Computed values

Within DFT-PBE, PbCdTe2 (lead cadmium telluride) (space group R-3m) (ε_biax = +0.5% in the (0001) plane) is found to have a cell volume per atom of 31.8 Å³ per atom.
Within DFT-PBEsol, CdZnS2 (space group P3m1) is found to have a calculated Eg (direct) of 1.164 eV.
Within DFT-r2SCAN, PbSi7C4Ge4 (space group P3m1) (remark: doubtful: it includes the strain energy of another functional's geometry) is found to have an E_f of 0.26 eV per atom.
Within MS2, ZrMoN2 (zirconium molybdenum nitride) (space group P4/mmm) (keeping the ZrTiN2 lattice) is found to have an average DOS within approximately ±0.2 eV of the Fermi level of 0.626 states/eV per atom and a mean carrier speed at the Fermi energy of 5.075 10⁵ m/s.
Mg10AlBi intermetallic (space group C2) was studied in DFT-PBE (remark: doubtful: the k-mesh, or the interpolation on it, may be too coarse), where its unit cell dimension a equals 10.85 angstrom, its cell length c equals 9.660 angstrom and its interaxial angle β in the conventional cell equals 106.5 deg.
Within PET-MAD-S 1.6 (machine-learned potential), AlTaO4 (aluminum tantalum oxide) (space group Pbcn) is found to have a cell volume per atom of 10.0 Å³ per atom. Experimentally, AlTaO4 (Pbcn) has a volume of 10.06 Å³/atom (diffraction).
Within DFT (LDA), Cd6Se5Te (space group R3) is found to have a cell volume per atom of 28.2 Å³ per atom.
Within DFT-PBEsol, ScPb2NbO6 (space group Amm2) (-4.5% biaxial strain in the (100) plane) (remark: doubtful) is found to have a harmonic mean of the directional hole effective masses of 0.694 mₑ.
Ni2AsBr (space group P-6m2) (keeping the Ni2PBr lattice) was studied in DFT-PBEsol, where its average DOS within approximately ±0.2 eV of the Fermi level equals 0.762 states/eV per atom and its mean carrier speed at the Fermi energy equals 2.955 10⁵ m/s.
Within DFT-PBEsol, NiFe intermetallic (space group R-3m) is found to have an average DOS within approximately ±0.2 eV of the Fermi level of 0.911 states/eV per atom, a mean carrier speed at the Fermi energy of 3.434 10⁵ m/s, a spin polarization ratio near the Fermi energy of -45.78 % and a maximum atom-resolved spin moment of 2.379 μ_B. In experiments on Fe0.5Ni0.5 (alloy, Fm-3m), the ordered moment is 2.54 μB (single crystal, for Fe, 300 K, disordered, neutron scattering).
Within DFT-PBE, Ti2TaVC4 (titanium tantalum vanadium carbide) (space group C2/m) (remark: doubtful: it includes the strain energy of another functional's geometry) is found to have an E_f of -0.79 eV per atom.
CoPd intermetallic (space group R-3m) was studied in DFT-PBEsol (remark: doubtful: it includes the strain energy of another functional's geometry), where its energy difference ΔE with respect to the P3m1 phase equals 37.67 meV/atom.
Within PET-MAD-S 1.6 (machine-learned potential), Sn3GeSi2N8 (space group Pm) is found to have a cell volume per atom of 13.7 Å³ per atom.
CdZn3Se4 (space group P-43m) (on the lattice of CdZn3S4) was studied in GLLB-SC, where its calculated Eg (direct) equals 2.701 eV. Measurements on CdZn3Se4 (alloy, F-43m) find a band gap of 2.46 eV (film, 15 K, photoluminescence).
Within MACE-MPA-0 (machine-learned potential), HgMgSeTe (space group R3m) is found to have a compression modulus of 37 GPa.
Within DFT-PBEsol, cubic TiPbO3 (space group Pm-3m) is found to have a calculated Eg (direct) of 1.560 eV.
Within MACE-MPA-0 (machine-learned potential), HfTi5N6 (hafnium titanium nitride) (space group P-31m) is found to have a compression modulus of 270 GPa.
Within DFT-PBEsol, CoIr2Si6 (cobalt iridium silicide) (space group P-3m1) is found to have an E_f of -0.55 eV per atom.
Within DFT-PBE, HfTiCl8 (space group P2) (remark: doubtful: it includes the strain energy of another functional's geometry) is found to have an E_f of -1.78 eV per atom.
Within PET-OMat-S (machine-learned potential), ordered SnSe0.2Te0.8 (space group C2/m) is found to have a compression modulus of 40 GPa.
Within PET-OMat-S (machine-learned potential), Co3Hf3Ge2Si (space group P-62m) is found to have a cell volume per atom of 14.9 Å³ per atom.
Pb2BaAs2O8 (space group P1) (ε_biax = -2% in the (010) plane) was studied in DFT-PBE, where its harmonic mean of the directional hole effective masses equals 1.791 mₑ, its strain energy Es equals 3.882 meV/atom and its avg. in-plane stress (+ = tension) equals -1.935 GPa.
CaCrF5 (calcium chromium fluoride) (space group C2/c) was studied in PBE+U, where its cell volume per atom equals 14.8 Å³ per atom. Experimentally, it has a volume of 14.11 Å³/atom (diffraction).
Within DFT-PBE, a 2D form of ordered TiCl1.5Br1.5 is found to have a maximum atom-resolved spin moment of 0.789 μ_B.